First-principles data

With SOGGA, we obtain for Mn2FeCoC4 (I-4) (-3.6% uniaxial strain along [001], other dimensions held) a density of states within about 0.2 eV of the Fermi energy of 0.437 states/eV per atom, a spin polarization around the Fermi energy of -89.40 % and a maximum local spin moment of 0.669 Bohr magnetons. With vdW-DF2, we obtain for Na2MnI6 (Fm-3m) a density of states within about 0.2 eV of the Fermi energy of 0.402 states/eV per atom, a spin polarization around the Fermi energy of 23.32 % and a maximum local spin moment of 3.325 Bohr magnetons. Calculations on Cd3SnZnSe5 (R3m) with mTASK yield a density of states within about 0.2 eV of the Fermi energy of 0.099 states/eV per atom. Calculations on RuRhNiAg (Cmm2) with optPBE-vdW yield a density of states within about 0.2 eV of the Fermi energy of 1.435 states/eV per atom and a mean magnitude of the group velocity on the Fermi surface of 2.617 10⁵ m/s. With rev-vdW-DF2, we obtain for AuSe2Br6 (P-1) (at 4 GPa) a density of states within about 0.2 eV of the Fermi energy of 0.325 states/eV per atom. With r²SCAN, we obtain for PtPd7 (Cmmm) a density of states within about 0.2 eV of the Fermi energy of 2.033 states/eV per atom. With LDA, we obtain for Ta2W3Mo2 (R-3m) (+2% biaxial strain in the (0001) plane) a density of states within about 0.2 eV of the Fermi energy of 0.423 states/eV per atom, an E_strain of 16.59 meV per atom and a mean in-plane normal stress in the tension-positive convention of 8.551 GPa. Calculations on Zr2TiWSi4 (Pm) (+2.25% (001) biaxial strain, out-of-plane dimension fixed) with r²SCAN yield a density of states within about 0.2 eV of the Fermi energy of 0.519 states/eV per atom, an E_strain of 18.97 meV per atom and a mean in-plane normal stress in the tension-positive convention of 8.095 GPa. With LDA, we obtain for TiPdGe (P-62m) (+2% uniaxial strain along [1-100]) a density of states within about 0.2 eV of the Fermi energy of 0.516 states/eV per atom. Calculations on ScTiIr2 (P4/mmm) with r²SCAN-L yield a density of states within about 0.2 eV of the Fermi energy of 0.571 states/eV per atom and a mean magnitude of the group velocity on the Fermi surface of 4.150 10⁵ m/s. With TM, we obtain for Ru4PdGa5 (P4/mmm) a density of states within about 0.2 eV of the Fermi energy of 0.665 states/eV per atom. Calculations on RuFeP2 (P21/m) (+0.5% biaxial strain in the (001) plane) with r²SCAN-L yield a density of states within about 0.2 eV of the Fermi energy of 0.381 states/eV per atom, a spin polarization around the Fermi energy of -24.71 % and a maximum local spin moment of 0.468 Bohr magnetons. With HSE, we obtain for VMo8 (I4/mmm) (biaxial ε∥ = +2.4%, (001) plane) a density of states within about 0.2 eV of the Fermi energy of 0.428 states/eV per atom. With optPBE-vdW, we obtain for Mn4GaAlN2 (P-6m2) (at the lattice parameters of Ti4GaAlN2) a density of states within about 0.2 eV of the Fermi energy of 0.852 states/eV per atom, a spin polarization around the Fermi energy of -5.01 % and a maximum local spin moment of 2.674 Bohr magnetons. With PBEsol+SOC, we obtain for manganese aluminum boride MAB phase a density of states within about 0.2 eV of the Fermi energy of 0.541 states/eV per atom, a maximum local spin moment of 0.368 Bohr magnetons and a maximum absolute m_orb over all atomic sites of 0.002 Bohr magnetons. When Mn2AlB2 (Cmmm) is measured, the ordered moment is 0.71 μB (for Mn, at 1.6 K, by neutron diffraction). Calculations on Ti2CuAl4 (R-3m) (at the lattice parameters of Pt2CuAl4) with GGA-PBEsol yield a density of states within about 0.2 eV of the Fermi energy of 0.555 states/eV per atom. Calculations on Sc5Sb4S (Immm) (uniaxial [010] strain of -2.4%) with LDA yield a density of states within about 0.2 eV of the Fermi energy of 0.284 states/eV per atom. With r²SCAN, we obtain for Mn2CoPd3 (Cmmm) a density of states within about 0.2 eV of the Fermi energy of 0.640 states/eV per atom, a spin polarization around the Fermi energy of -59.04 % and a maximum local spin moment of 4.037 Bohr magnetons. With r²SCAN+rVV10, we obtain for HfTiSe2Te2 (P3m1) (at 1.5 GPa) a density of states within about 0.2 eV of the Fermi energy of 0.265 states/eV per atom. With r²SCAN+rVV10, we obtain for NbSn2S6 (C2/m) (uniaxial [001] strain of -1.5%) a density of states within about 0.2 eV of the Fermi energy of 0.205 states/eV per atom. With revTPSS, we obtain for Ga4NAs2P (R3m) (at 2.5 GPa) a density of states within about 0.2 eV of the Fermi energy of 0.061 states/eV per atom. With GGA-PBEsol, we obtain for BiNiO3 (Pm-3m) a density of states within about 0.2 eV of the Fermi energy of 0.400 states/eV per atom and an E − E(R-3c) of 82.35 meV per atom. Calculations on BaIr2BAs (I4mm) (+3.6% shear, axes [110] and [001]) with r²SCAN+rVV10 yield a density of states within about 0.2 eV of the Fermi energy of 0.273 states/eV per atom. Calculations on Ni2CuSn4 (R-3m) with GGA-PBEsol yield a density of states within about 0.2 eV of the Fermi energy of 0.350 states/eV per atom, a GH of 46.69 GPa, a VRH-averaged elastic modulus E of 121.6 GPa, an elastic modulus C11 of 155.9 GPa, an elastic modulus C12 of 78.11 GPa and an elastic modulus C13 of 70.82 GPa. Calculations on NiCo3B2 (Fmm2) with GGA-PBEsol yield a density of states within about 0.2 eV of the Fermi energy of 1.166 states/eV per atom, a spin polarization around the Fermi energy of -49.04 % and a maximum local spin moment of 0.735 Bohr magnetons. With GGA-PBEsol, we obtain for NbMnNi2 (I4/mmm) a density of states within about 0.2 eV of the Fermi energy of 0.714 states/eV per atom, a mean magnitude of the group velocity on the Fermi surface of 3.416 10⁵ m/s, a spin polarization around the Fermi energy of -26.95 %, a GH of 93.95 GPa, a VRH-averaged elastic modulus E of 245.2 GPa and an elastic modulus C11 of 267.8 GPa. Calculations on tungsten oxytribromide (C2/m) with r²SCAN+rVV10 yield a density of states within about 0.2 eV of the Fermi energy of 0.889 states/eV per atom. Calculations on W4Ir2PtAg (Pmm2) (+1% (001) biaxial strain, out-of-plane dimension fixed) with vdW-DF-cx yield a density of states within about 0.2 eV of the Fermi energy of 0.544 states/eV per atom. Calculations on CoCu (P-3m1) (at 10 GPa) with rSCAN yield a density of states within about 0.2 eV of the Fermi energy of 0.545 states/eV per atom, a spin polarization around the Fermi energy of -54.34 % and a maximum local spin moment of 1.908 Bohr magnetons. Calculations on Ga4NP2As (P3m1) with vdW-DF-cx yield a density of states within about 0.2 eV of the Fermi energy of 0.056 states/eV per atom. With LDA, we obtain for Pd3TeSe5 (R3) a density of states within about 0.2 eV of the Fermi energy of 0.421 states/eV per atom. Calculations on Sc4AsS4 (C2/m) (uniaxial [100] strain of +4.5%) with r²SCAN yield a density of states within about 0.2 eV of the Fermi energy of 0.280 states/eV per atom, an E_strain of 13.19 meV per atom and a stress along the uniaxial loading direction (positive for tension) of 4.551 GPa.